{"compound": "HgMg₃S₄Se₂Zn₂", "space_group": "Cm", "method": "r2SCAN meta-GGA", "volume per atom [Å^3/atom]": 23.2}
{"compound": "Ga₂Li₃", "space_group": "R3̄m", "method": "DFT (PBEsol)", "volume per atom [Å^3/atom]": 15.0, "measured": "volume = 15.30 Å³/atom (diffraction)"}
{"compound": "1T-Se₂Ti", "method": "PBE+D3(BJ)", "volume per atom [Å^3/atom]": 20.5, "measured": "volume = 21.60 Å³/atom (diffraction)"}
{"compound": "ScAlN2", "space_group": "P4/mmm", "method": "PET-MAD-S 1.6+D3(BJ) (machine-learned potential)", "volume per atom [Å^3/atom]": 9.8}
{"compound": "HfNiPZr", "space_group": "P2₁/m", "method": "PET-OMat-S (machine-learned potential)", "volume per atom [Å^3/atom]": 16.5}
{"compound": "SSe₃TeZn₅", "space_group": "Imm2", "method": "Stillinger-Weber (force field)", "volume per atom [Å^3/atom]": 23.4}
{"compound": "Cd₃Te₄Zn", "space_group": "Pm3̄m", "method": "PET-OMAD-S (machine-learned potential)", "volume per atom [Å^3/atom]": 26.0}
{"compound": "As₄Ba₃Cd₂", "space_group": "C2/m", "method": "MACE-MPA-0 (machine-learned potential)", "volume per atom [Å^3/atom]": 30.5, "measured": "volume = 29.56 Å³/atom (296 K, diffraction)"}
{"compound": "wurtzite HgTe", "method": "DFT (PBEsol)", "volume per atom [Å^3/atom]": 34.5, "measured": "HgTe (F-43m): volume = 34.01 Å³/atom (diffraction)"}
{"compound": "CoIr", "space_group": "P4/mmm", "method": "DFT-LDA", "volume per atom [Å^3/atom]": 11.9}
{"compound": "ScAlO3", "space_group": "R3c", "method": "SevenNet-l3i5 (machine-learned potential)", "volume per atom [Å^3/atom]": 10.0, "measured": "ScAlO3 (Pnma): volume = 9.30 Å³/atom (283 K, diffraction)"}
{"compound": "AlIn₃P₄", "space_group": "P4̄3m", "method": "DFT (PBEsol)", "volume per atom [Å^3/atom]": 24.0}